Simulation summary

GGA-PBE run on Sc3Nb3Ni10B4 (No. 38) finished: ΔHf = -0.4 eV/atom
optB88-vdW run on SrFe2HfO6 (No. 146) (remark: doubtful: it includes the strain energy of another functional's geometry) finished: ΔHf = -2.6 eV/atom
rev-vdW-DF2 run on Ag2CuIn (No. 156), -1.5% isotropic strain within the (0001) plane finished: computed band-gap energy = 0.0 eV
PW91 run on Ba2SnTiO6 (No. 123), pressurized to 8 GPa finished: computed band-gap energy = 2.4 eV
vdW-DF-cx run on Ag5CdSn2 (No. 25), under uniaxial strain of -1% in the [100] direction finished: volume per atom = 19 Å³ per atom
GFN1-xTB (tight binding) run on 8H-silicon carbide, P63mc starting geometry (form 1) finished: volume per atom = 11 Å³ per atom [experimental value: volume = 10.34 Å³/atom (8-layer polytype, diffraction)]
GGA-PBEsol run on ScAlSi2O7 (No. 5) (remark: doubtful) finished: hole effective mass (harmonic mean over directions) = 2.748 m₀
r2SCAN meta-GGA run on open-framework silicon (Si24) (No. 63), -2.25% isotropic strain within the (001) plane finished: lowest optical-branch frequency at the BZ center (negative for an imaginary mode) = 57.46 1/cm